Calculations on 2H-BaMnO3 (P6_3/mmc) with DFT-PBEsol (remark: not the ground state) yield a largest spin moment on one atom of 2.688 μB. In the lab, it shows an ordered moment of 1.31 μB (for Mn, 1.7 K, neutron powder diffraction).

With PBE+U, we obtain for Sr2TiMnO6 (strontium titanium manganese oxide) (P4/mmm) (at 4 GPa) (remark: not the ground state) a largest spin moment on one atom of 2.957 μB.

With HSEsol, we obtain for Na2MnO3 (sodium manganese oxide) (C2/m) (remark: not the ground state) a largest spin moment on one atom of 3.039 μB.

Calculations on Na2MnInF7 (sodium manganese indium fluoride) (Ima2) with PBE+U yield a largest spin moment on one atom of 4.660 μB.